Simulation summary

Task: estimate the DFT (r2SCAN) result for Ta2WCAs (Cmcm).
Answer: formation energy -0.33 eV per atom

Q: What does r2SCAN+rVV10 give for ScCr2O3Cl3 (Pmmn)?
A: The formation energy is -2.46 eV per atom.

Task: estimate the r2SCAN+rVV10 result for Cs2NaTcBr6 (Fm-3m).
Answer: computed band gap 0.54 eV

Q: What does r2SCAN+U give for NaCl-type CeAs?
A: The largest atomic moment is 1.01 μB, the magnetisation is 0.00 T and the lead of parallel spins over the best other order is -2.3 meV per magnetic atom.
Experiment gives it an ordered moment of 0.8 μB (for Ce).

Q: What does DFT (r2SCAN) give for Cu6CdO8 (Fm-3m) (remark: the magnetic order is undecided)?
A: The magnetic moment is 0.09 μB per atom.

Q: What does DFT (r2SCAN) give for Li3Rh (Fm-3m)?
A: The magnetic moment is 0.00 μB per atom.

Q: What does DFT (r2SCAN) give for Li5Tc3O13 (P21)?
A: The formation energy is -1.78 eV per atom.

Q: What does hybrid DFT (HSE06) give for Li3NbS4 (I-42m)?
A: The computed band gap is 3.43 eV.

Task: estimate the r2SCAN+rVV10 result for MnSiN2 (P-4m2).
Answer: magnetic moment 0.00 μB per atom

Q: What does r2SCAN+U give for Co6OF11 (Amm2)?
A: The magnetic moment is 0.06 μB per atom.

Task: estimate the DFT (r2SCAN) result for EuYbGa4 (P-6m2).
Answer: density 7.88 g/cm³, energy above competing phases 4 meV/atom, cohesive energy 3.24 eV/atom and states at Fermi level 0.23 per eV per atom

Q: What does DFT (PBE) give for La2Ir3Si2 (Cmcm)?
A: The shear modulus is 41 GPa and the Young's modulus is 113 GPa.

Q: What does r2SCANh give for YbF2 (Fm-3m) (treated as non-magnetic)?
A: The computed least direct gap is 0.73 eV and the density is 8.20 g/cm³.
When YbF2 (Fm-3m) is measured, the density is 7.985 g/cm³ (293 K).

Task: estimate the DFT (r2SCAN) result for Li4NpZrN4 (P-3m1).
Answer: largest atomic moment 2.66 μB, magnetisation 0.32 T and lead of parallel spins over the best other order 0.0 meV per magnetic atom

Task: estimate the DFT (r2SCAN) result for CaZnH4 (I-42m).
Answer: magnetic moment 0.00 μB per atom

Task: estimate the DFT (PBEsol) result for BaCuO2 (Pnma).
Answer: largest atomic moment 0.49 μB, magnetisation 0.00 T and lead of parallel spins over the best other order -10 meV per magnetic atom

Q: What does DFT (PBEsol) give for Ti2Zn (P63/mmc)?
A: The density is 5.74 g/cm³ and the states at Fermi level is 1.54 per eV per atom.

Q: What does PBEsol+DMFT at 600 K, paramagnetic give for CsNaMn2As2 (P4mm) (double counting: following, kelvin: 600)?
A: The paramagnet's gap by DMFT is 0.0 eV, the paramagnet's largest lasting local moment along one axis by DMFT is 4.58 μB and the largest instantaneous local moment along one axis by DMFT is 4.63 μB.

Task: estimate the r2SCAN+U result for LiCa3VO5 (C2) (remark: the magnetic order is undecided).
Answer: magnetic moment 0.20 μB per atom

Q: What does DFT (r2SCAN) give for SrP2N4 (Ama2)?
A: The density is 3.99 g/cm³, the energy above competing phases is 27 meV/atom and the cohesive energy is 4.99 eV/atom.

Q: What does DFT (r2SCAN) give for Rb2Hg7 (P-3m1)?
A: The density is 9.26 g/cm³, the energy above competing phases is -5 meV/atom, the cohesive energy is 0.77 eV/atom and the states at Fermi level is 0.32 per eV per atom.

Q: What does DFT (PBE) give for Ca3Ni7B2 (R-3m)?
A: The density is 5.63 g/cm³, the cohesive energy is 4.64 eV/atom and the states at Fermi level is 0.24 per eV per atom.

Task: estimate the hybrid DFT (HSE06) result for Pb2IF3 (Cmcm).
Answer: computed band gap 3.92 eV

Task: estimate the r2SCAN+U result for MnF2 (Pnma).
Answer: largest atomic moment 4.29 μB, magnetisation 0.00 T and lead of parallel spins over the best other order -12 meV per magnetic atom
In experiments on MnF2 (P42/mnm), the ordered moment is 5.04 μB (for Mn, the spin part alone, by magnetic x-ray diffraction).

Task: estimate the r2SCAN+rVV10 result for Tl2AuPSe4 (P21/m).
Answer: density 7.29 g/cm³ and cohesive energy 3.16 eV/atom

Task: estimate the PBEsol+DMFT at 600 K, paramagnetic result for Hg2FeWO6 (P-1) (double counting: following, kelvin: 600).
Answer: paramagnet's gap by DMFT 0.9 eV, paramagnet's largest lasting local moment along one axis by DMFT 3.8 μB and largest instantaneous local moment along one axis by DMFT 3.87 μB

Task: estimate the DFT (r2SCAN) result for Hf2Ti3Ni2Os3 (Pmma).
Answer: formation energy -0.66 eV per atom

Q: What does DFT (PBE) give for CaCuF4 (I4/mcm)?
A: The volume is 13.1 Å³ per atom.
In experiments on it, the volume is 12.43 Å³/atom (diffraction).

Q: What does DFT (r2SCAN) give for SiO2 (P-4m2)?
A: The density is 1.63 g/cm³, the energy above competing phases is 36 meV/atom and the cohesive energy is 6.43 eV/atom.
As measured, SiO2 (amorphous, fused quartz glass) has a density of 2.2 g/cm³ (293 K). As measured, SiO2 (α-quartz, P3121) has a cohesive energy of 6.41 eV per atom.

Q: What does DFT (r2SCAN) give for BaZnO2 (P3121)?
A: The shear modulus is 36 GPa and the Young's modulus is 96 GPa.

Task: estimate the DFT (r2SCAN) result for Hf2Ta3C3N2 (I4/mmm).
Answer: formation energy -1.16 eV per atom

Task: estimate the DD-r2SCANH with spin-orbit coupling result for LiYBe2F8 (I-4m2).
Answer: excess of the least direct gap over the band gap by DD-r2SCANH 0.00 eV